First-principles data

At the r2SCAN level, a configurationally random alloy of Mg0.25Sc0.75B2 [P6/mmm] shows a formation energy from the elements of -0.72 eV/atom. At the r2SCAN+rVV10 level, MnCrS4 [P2/m] shows a formation energy from the elements of -0.79 eV/atom. At the r2SCAN level, a configurationally random alloy of Ag0.25Cu0.75AlSe2 [I-42d] shows a formation energy from the elements of -0.74 eV/atom. According to r2SCAN, Mn3V(PO4)6 [R3] has a formation energy from the elements of -2.17 eV/atom. At the r2SCAN level, Ti4CN3 [P2/c] shows a formation energy from the elements of -1.73 eV/atom. According to r2SCAN+U, beta-Co2As2O7 [C2/m] has a formation energy from the elements of -1.42 eV/atom. When CeSn3 (Pm-3m) is measured, the formation enthalpy is -234 kJ/mol (give or take 0.021, by direct calorimetry). According to r2SCAN, CeSn3 [Pm-3m] has a formation energy from the elements of -0.54 eV/atom. According to r2SCAN+rVV10, a configurationally random alloy of V0.125Pb0.875O [P4/nmm] has a formation energy from the elements of -1.33 eV/atom.